DFT results

- orthorhombic CoPd3 (Cmmm): DFT (PBEsol) electronic density of states near the Fermi level (within about 0.2 eV) 1.378 states/eV per atom, ⟨v_F⟩ 2.582 10⁵ m/s, near-E_F spin polarization -66.95 %, maximum atom-resolved spin moment 2.050 μ_B, m_L (most magnetic element) 0.129 μ_B; vs observed: CoPd3 (alloy, Fm-3m): ordered moment 2 μB (for Co, neutron diffuse scattering)
- monoclinic Pt4CuAl3 (P2/m), in the unit cell of Ag4CuAl3: r2SCAN meta-GGA electronic density of states near the Fermi level (within about 0.2 eV) 0.304 states/eV per atom, polycrystalline shear modulus in the Voigt-Reuss-Hill approximation 40.93 GPa, E_VRH 108.9 GPa, VRH Poisson's ratio 0.330, longitudinal sound velocity v_l (polycrystalline) 3.640 km/s, transverse elastic wave velocity in the polycrystal 1.832 km/s
- A15 V3Si (Pm-3n), under +1.5% shear between [110] and [001]: rSCAN electronic density of states near the Fermi level (within about 0.2 eV) 1.446 states/eV per atom
- CoGe2 (P42/mnm), +1% biaxial strain in the (001) plane: r2SCAN meta-GGA electronic density of states near the Fermi level (within about 0.2 eV) 0.461 states/eV per atom, energy relative to the unstrained structure 1.902 meV atom⁻¹, mean in-plane stress σ_∥ (positive = tensile) 1.925 GPa